| crystal | space group | system | observed | method | result |
|---|---|---|---|---|---|
| rhombohedral gallium(II) sulfide (GaS) | R-3m, No. 166 | Ta_Ga, substituted fraction x = 1/14 | - | r²SCAN+D3(BJ) | lattice parameter along the a axis 3.607 angstrom; c-axis length 23.15 angstrom; mean distance between the dopant and its 4 nearest neighbours 2.434 angstrom; relative change in volume per atom 0.699 % |
| Mn5Si3-type Zr5Si3 | - | Ca_Zr (8-fold site), x_Ca = 5% | - | r2SCAN | lattice parameter along the a axis 8.012 angstrom; c-axis length 5.607 angstrom; mean distance between the dopant and its 8 nearest neighbours 2.883 angstrom; relative change in volume per atom 1.055 % |
| Y5C | R-3m | - | - | r2SCAN | lattice parameter along the a axis 3.601 angstrom; c-axis length 45.47 angstrom |
| hexagonal Sb2Te | P-3m1, No. 164 | I_Te (6-fold site), substituted fraction x = 1/12 | - | r²SCAN+D3(BJ) | lattice parameter along the a axis 4.328 angstrom; c-axis length 17.69 angstrom; mean distance between the dopant and its 6 nearest neighbours 3.282 angstrom; relative change in volume per atom 0.556 % |
| hexagonal AuAg2 | P-62m, No. 189 | Cu_Au (site 1 of 2), substituted fraction x = 1/9 | - | r2SCAN | lattice parameter along the a axis 7.999 angstrom; c-axis length 2.820 angstrom; mean distance between the dopant and its 11 nearest neighbours 2.783 angstrom; relative change in volume per atom -1.298 % |
| tetragonal platinum(II) sulfide (PtS) | P42/m, No. 84 | Ca_Pt (site 1 of 3), substituted fraction x = 1/16 | - | r2SCAN | lattice parameter along the a axis 6.496 angstrom; c-axis length 6.643 angstrom; mean distance between the dopant and its 4 nearest neighbours 2.632 angstrom; relative change in volume per atom 1.706 % |
| beta-NaFeO2-type lithium thioindate | - | - | a = 6.887, b = 8.05, c = 6.474 Å (diffraction, on the paper's own axes), density = 3.54 g/cm³ (orthorhombic) | HSE06 | lattice parameter along the a axis 6.933 angstrom; b-axis length 8.097 angstrom; c-axis length 6.523 angstrom; density 3.372 g/cm³; average distance from each atom to its closest neighbor 2.450 angstrom; shortest interatomic distance 2.443 angstrom |
| triclinic Cd3Hg3S5Se | P1, No. 1 | - | - | r2SCAN | lattice parameter along the a axis 4.211 angstrom; b-axis length 8.415 angstrom; c-axis length 9.377 angstrom |